Simulation summary

formula; symmetry; system; experimental value; functional; Poisson's ratio (Hill average); longitudinal speed of sound in a polycrystal [km/s]; transverse speed of sound in a polycrystal [km/s]; elastic Debye temperature [K]
Ba2LuPO6; Fm-3m; -; -; vdW-DF2; 0.249; 6.004; 3.472; 480.5
zinc-blende copper(I) bromide; -; at a pressure of 1 GPa; CuBr (F-43m) at ambient pressure: longitudinal speed of sound = 3.33 km/s (single crystal, low temperature, resonant Brillouin scattering), Debye temperature = 163 K (from elastic constants, from the elastic constants measured by Hanson et al.); DFT-PBEsol; 0.406; 3.707; 1.478; 179.4